Task: estimate the PET-MAD-S 1.6+D3(BJ) (machine-learned potential) result for a neutral S interstitial in CdZnSSe (P3m1) (36-atom cell, from the pure elements).
Answer: E_f 0.82 eV

Task: estimate the GGA-PBEsol result for a (100) surface slab of tin antimonide (SnSb) (about 15 Å thick, with Si for the outermost Sn).
Answer: N(E) within ~0.2 eV of EF 0.492 states/eV per atom

Task: estimate the DFT-LDA result for NbMo2(100) surface (Fmmm, no. 69) (7.9 Å film).
Answer: N(E) within ~0.2 eV of EF 1.041 states/eV per atom

Task: estimate the r²SCAN result for a (001) surface slab of calcium monosilicide (CaSi) (about 10 Å thick, with Ba for the outermost Ca).
Answer: WF 2.13 eV

Task: estimate the GGA-PBEsol result for the Al_Ga^× defect in GaAl5 (C2/m, no. 12) (36-atom cell, Ga-rich).
Answer: E_f -0.07 eV

Task: estimate the GGA-PBE result for a neutral Ga vacancy (next to 1 S and 3 Te) in Ga2Te2S (Cc) (40-atom cell) (remark: doubtful: the moment doesn't fit the electron count, so bands are partly filled on this k-mesh).
Answer: M_tot per cell 0.787 μ_B and largest local spin magnetic moment μ_spin 0.103 μ_B

Q: What does GGA-PBE give for Cs2HfF6 (P-3m1)?
A: The formation enthalpy is -3.49 eV atom⁻¹.

Task: estimate the GGA-PBE result for the Hg_In defect in fcc indium (1 in 27).
Answer: N(E) within ~0.4 eV of EF 0.428 states/eV per atom

Q: What does GGA-PBE give for the (110) facet of orthorhombic tridymite (silica) (C222_1, no. 20) (8.8 Å film)?
A: The surface energy γ is 1.49 J m⁻².
Measurements on SiO2 (phase not stated) find a mean surface energy of 0.307 J/m² (silica).

Q: What does GGA-PBEsol give for an isolated sheet of scandium chloride (ScCl3)?
A: The conduction band minimum below the vacuum level is 4.34 eV.

Q: What does GGA-PBE give for the Ga_Ge defect (site 2 of 2) in HfZrGe2O8 (I-4, no. 82) (1 in 4)?
A: The ΔE_sub is 1.46 eV.

Task: estimate the GGA-PBE result for SrPtIn2(001) surface (Cmcm, no. 63) (8.0 Å film).
Answer: WF 3.64 eV

Task: estimate the revPBE result for NiCuZn2(110) surface (P4/mmm, no. 123) (7.7 Å film) (remark: doubtful: it includes the strain energy of another functional's geometry).
Answer: surface energy γ 1.19 J m⁻²

Task: estimate the rev-vdW-DF2 result for an isolated sheet of AgPb4O4Cl (P4/n, no. 85) (1 layer).
Answer: computed minimum direct band gap 2.740 eV

Task: estimate the HSE06@PBE result for AlN (F-43m).
Answer: computed minimum direct band gap 5.491 eV
As measured, AlN (F-43m) has a smallest direct gap of 5.93 eV (film, spectroscopic ellipsometry).

Q: What does SevenNet-0 (machine-learned potential) give for iron diantimonide (FeSb2) (Pnnm, no. 58)?
A: The V/N is 20.4 Å³/atom.
As measured, it has a volume of 20.32 Å³/atom (diffraction).

Q: What does DFT-LDA give for AuSn4 (Ccce, no. 68)?
A: The unit cell dimension a is 6.486 Å, the unit-cell edge length b is 11.64 Å, the cell parameter along the c axis is 6.381 Å, the D_calc is 9.259 g/cm^3, the mean nearest-neighbour distance is 2.831 Å and the separation of the closest pair of atoms is 2.831 Å.
Measurements on AuSn4 (Ccce) find a = 6.516 Å (298 K, Bond X-ray diffractometry, on the paper's own axes). Measurements on AuSn4 (Aea2) find a density of 8.931 g/cm³ (297.8 K, specific gravity of alloy at this composition).

Q: What does r²SCAN give for ZnCdSn2As2P2 (P1, no. 1)?
A: The directional harmonic mean hole mass ⟨1/mh*⟩⁻¹ is 0.149 m₀, the VRH shear modulus G is 33.43 GPa, the Young's modulus (Voigt–Reuss–Hill average) is 85.33 GPa, the excess enthalpy over a mechanical mixture of Cc ZnSnAsP and Cc CdSnAsP is 6.924 meV atom⁻¹, the Poisson's ratio (Hill) is 0.276 and the longitudinal acoustic velocity (polycrystalline average) is 4.590 km s⁻¹.

Q: What does GGA-PBEsol give for the As_O defect in corundum-type gallium oxide (8.33% As)?
A: The M_tot per cell is 0.998 μ_B and the largest local spin magnetic moment μ_spin is 0.328 μ_B.

Task: estimate the PBE+D3(BJ) result for Sb2Te3 (Pnma).
Answer: formation enthalpy -0.08 eV atom⁻¹
In experiments on Sb2Te3 (R-3m), the formation enthalpy is -59.05 kJ/mol (powder, 298 K, EMF with glycerol electrolyte).

Q: What does r²SCAN+D3(BJ)-ATM give for vacancy-ordered double perovskite cesium hexabromoplatinate(110) surface (Fm-3m, no. 225) (7.5 Å film)?
A: The surface energy γ is 0.19 J m⁻².

Q: What does GGA-PBE give for Ta substituting for W in WMoO6 (P21) (1 in 4) (remark: doubtful)?
A: The M_tot per cell is 0.000 μ_B and the largest local spin magnetic moment μ_spin is 0.000 μ_B.

Q: What does GGA-PBE give for the (11-20) surface of NaHg2 (P6/mmm) (10.3 Å film)?
A: The surface energy γ is 0.31 J m⁻².

Q: What does BLYP give for Si2GeO6 (C2)?
A: The computed band gap Eg is 4.82 eV.

Q: What does r²SCAN+D4 give for Sb3GaSe4Te2 (Cm, no. 8)?
A: The computed minimum direct band gap is 0.511 eV.

Task: estimate the HSE result for a sheet of Bi2Sb2Te5Se (Cm) (1 layer).
Answer: computed minimum direct band gap 1.404 eV

Q: What does r²SCAN give for LaSO (Cmce, no. 64)?
A: The V/N is 19.5 Å³/atom.
Experimentally, it has a volume of 19.43 Å³/atom (diffraction).

Q: What does r²SCAN give for Lu4SO5 (C2, no. 5)?
A: The total (electronic + ionic) dielectric constant is 17.0.

Task: estimate the GGA-PBEsol result for rutile ruthenium dioxide(001) surface (4.6 Å film).
Answer: N(E) within ~0.2 eV of EF 0.693 states/eV per atom

Q: What does PET-OMAD-S (machine-learned potential) give for the (111) facet of niobium (Nb) (10.5 Å film)?
A: The surface energy γ is 2.42 J m⁻².
In experiments on Nb (Im-3m), the mean surface energy is 2.1 J/m² (high temperature, near melting point).

Task: estimate the r²SCAN+rVV10 result for a sheet of In2Te3 (R-3m) (2 layers).
Answer: WF 5.39 eV

Task: estimate the GGA-PBEsol result for Ir2AlSi2 (P-3m1, no. 164).
Answer: unit cell dimension a 4.126 Å, cell parameter along the c axis 4.975 Å, D_calc 10.59 g/cm^3, mean nearest-neighbour distance 2.408 Å and separation of the closest pair of atoms 2.375 Å